Crystal & Symmetry & Case & Method & Remark & E$_{vac}$ − E$_{CBM}$ [eV] & lab value \\
\hline
ZrSSe & R3m, #160 & freestanding sheet, thickness 1 layer & PBE+D3(BJ) & doubtful & 5.59 & - \\
orthorhombic GeS & Pnma & sheet, 4 layers & rVV10 & - & 3.65 & GeS (Pnma): electron affinity 4.11 eV (photoemission ionisation energy minus band gap) \\
InGa$_{4}$PSb$_{4}$ & Cm, #8 & (010) surface plane, thickness t = 8.6 Å & PBEsol+D3(BJ) & - & 3.83 & - \\
CdZnS$_{2}$ & R3m, #160 & (11$\bar{2}$0) surface plane, thickness t = 3.9 Å & PBE & - & 3.43 & - \\
CdGeN$_{2}$ & P3m1, #156 & (11$\bar{2}$0) surface plane, thickness t = 8.2 Å & PBEsol & - & 4.96 & - \\
AgBiO$_{2}$ & C2/m, #12 & (010) surface plane, thickness t = 7.1 Å & HSE06 & - & 2.79 & - \\
TaNbO$_{5}$ & P2$_{1}$/m, #11 & (010) surface plane, thickness t = 5.8 Å & HSE06@PBE & - & 3.14 & - \\
SrBiO$_{2}$I & Cmcm, #63 & (100) surface plane, thickness t = 11.7 Å & PBE & - & 4.35 & - \\
Cd$_{2}$ZnSTe$_{2}$ & P3m1, #156 & (11$\bar{2}$0) surface plane, thickness t = 8.6 Å & PBE & - & 3.72 & - \\
rock-salt PbSe & Fm-3m & (001) surface, 9.3 Å film & optB88-vdW & - & 3.86 & PbSe (Fm-3m): electron affinity 4.2 eV \\
In$_{3}$GaN$_{4}$ & R3m, #160 & (11$\bar{2}$0) surface plane, thickness t = 3.4 Å & r2SCAN & - & 4.14 & - \\
Si$_{2}$GeSn & P3m1, #156 & (11$\bar{2}$0) surface plane, H-terminated 6.1 Å slab & PBE & - & 3.15 & - \\